Simulation summary

With hybrid DFT (HSE06), we obtain for calcium metastannate (CaSnO3) (I4/mcm) (constrained to the SrSnO3 lattice) a calculated smallest direct gap of 3.395 eV.
Calculations on CS14 (R-3m) (at 1.5 GPa) with r2SCAN0 yield a calculated smallest direct gap of 4.307 eV.
With HSE06+D3(BJ), we obtain for C2H6S2 (P2_12_12_1) ([100]–[010] shear strain: +4.5%) a calculated smallest direct gap of 5.443 eV, a hole mass (harmonic mean over directions) of 3.674 m_e, an energy relative to the unstrained cell of 0.329 meV/atom and a shear stress of 0.209 GPa.
Calculations on POFCl2 (P2_1/c) with mTASK yield a calculated smallest direct gap of 7.566 eV.
With hybrid DFT (HSE06), we obtain for chalcopyrite CdSiAs2 (I-42d) (+2% uniaxial strain along [001], other dimensions held) a calculated smallest direct gap of 1.362 eV, a hole mass (harmonic mean over directions) of 0.177 m_e, an energy relative to the unstrained cell of 2.389 meV/atom and a uniaxial stress, positive in tension of 1.789 GPa. When unstrained CdSiAs2 (I-42d) is measured, the band gap is 1.6 eV.
With hybrid DFT (HSE06), we obtain for cadmium monoxide (CdO) (Fm-3m) (biaxially strained by +1.6% in the (001) plane) (remark: doubtful) a calculated smallest direct gap of 2.037 eV. As measured, CdO (Fm-3m) has a smallest direct gap of 2.29 eV (polycrystal, optical, degenerate n-type, annealed at 1000 C, Burstein-shifted, photocurrent spectroscopy).
With MS-B86bl, we obtain for chalcopyrite magnesium silicon diphosphide (I-42d) (uniaxial strain ε = -4.5% along [110]) a calculated smallest direct gap of 1.735 eV. Measurements on unstrained MgSiP2 (chalcopyrite, I-42d) find a band gap of 2.03 eV (298 K, pseudodirect, E perpendicular to c, photoconductivity).
With M06, we obtain for bismuthinite (bismuth trisulfide) (-3% [001] uniaxial strain, lateral dimensions fixed) a calculated smallest direct gap of 2.749 eV. In experiments on Bi2S3 (Pnma), the smallest direct gap is 1.7 eV (electrodeposited film).
With DFT-LDA, we obtain for YZnAsO (P4/nmm) a calculated smallest direct gap of 1.163 eV. Experimentally, it has a band gap of 1.9 eV (optical).
With HSE06+D3, we obtain for GeIBr2 (C2/m) (pressure: 2 GPa) a calculated smallest direct gap of 3.269 eV and a hole mass (harmonic mean over directions) of 1.761 m_e.
With RS-DDH, we obtain for LaPbO2Br (I4mm) a calculated smallest direct gap of 4.559 eV.
Calculations on gallium orthovanadate (GaVO4) (Cmmm) (constrained to the GaTaO4 lattice) with hybrid DFT (HSE06) yield a calculated smallest direct gap of 1.741 eV, a shear modulus (Hill average) of 77.43 GPa, a Young's modulus (Hill average) of 187.3 GPa, a Poisson's ratio (Hill average) of 0.209, a longitudinal speed of sound in a polycrystal of 6.698 km/s and a transverse speed of sound in a polycrystal of 4.061 km/s.